Computed values

formula & space group & theory & result & lab value \\
\hline
InGeTaS$_{5}$ & No. 2 & r²SCAN shifted to the HSE06 gap & refractive index at 589 nm at 41° to the c axis 2.81; index of refraction at 589 nm along a principal axis tilted 11° from b 3.44; refractive index at 589 nm at 52° to the c axis 4.07 & - \\
C$_{18}$H$_{20}$CuN$_{4}$O$_{6}$ & No. 2 & r²SCAN+rVV10 & shear modulus 5.9 GPa; tensile modulus 15.6 GPa; Poisson's ratio σ 0.32; mass density 1.65 g cm⁻³; modulus of hydrostatic compression 10.1 GPa; elastic anisotropy index Aᵁ 6.7 & - \\
Sr6Ag2Ga & Fmmm & r2SCAN & average Sr Bader charge 1.00 e; average Ag Bader charge -1.93 e; average Ga Bader charge -2.12 e & - \\
La$_{2}$RhPdP$_{2}$O$_{2}$ & No. 115 & r2SCAN & V$_{zz}$(La) 6.58 ×10²¹ V/m²; EFG asymmetry parameter η at the La site 0.15; magnitude of C$_{Q}$(La) 32.8 MHz; maximum lanthanum nuclear quadrupole resonance (NQR) frequency 7.01 MHz; V$_{zz}$(Rh) 3.30 ×10²¹ V/m²; EFG asymmetry parameter η at the Rh site 0.00 & - \\
VMn2Pd5 & Pbam & r2SCAN & mean V Bader volume 10.8 Å³; mean Mn Bader volume 11.2 Å³; mean Pd Bader volume 17.0 Å³ & - \\
Y3AsTe2 & C2/m & r²SCAN+rVV10 & L* value 52; a* value -4; CIELAB b* -6; C*$_{ab}$ 7 & - \\
Cu$_{3}$Au$_{8}$Al$_{2}$ & No. 12 & r2SCAN & L* value 83; a* value 0.00; CIELAB b* 7; C*$_{ab}$ 7 & - \\
alpha-MnAs & P63/mmc & r2SCAN & unscreened free-carrier plasma energy ħω_p 5.16 eV; smallest principal Drude plasma energy ħω_p 4.97 eV; lowest plasmon energy 18.78 eV; Q$_{LSP}$ (−ε′/ε″) at 633 nm 0.46; solar absorptance α$_{s}$ (opaque) 38 %; T$_{lum}$ (film thickness 10 nm) 36 % & plasma energy 3.03 eV (polycrystal, optical measurement) \\
CaMg$_{6}$Zr & No. 187 & r2SCAN & DOS(E$_{F}$) 0.71 per eV per atom & - \\
C$_{12}$H$_{8}$Cl$_{2}$MnN$_{4}$ & No. 14 & r²SCAN+rVV10 & bulk modulus B$_{0}$ 16 GPa & - \\
Na2AgPbF6 & R3 & r2SCAN & reflectance dip wavelength 610 nm; minimum reflectance of the dip 0.0 % & - \\
Ti$_{2}$VAl$_{3}$ & No. 65 & r2SCAN & magnitude of C$_{Q}$(V) 1.77 MHz; maximum vanadium nuclear quadrupole resonance (NQR) frequency 0.352 MHz & - \\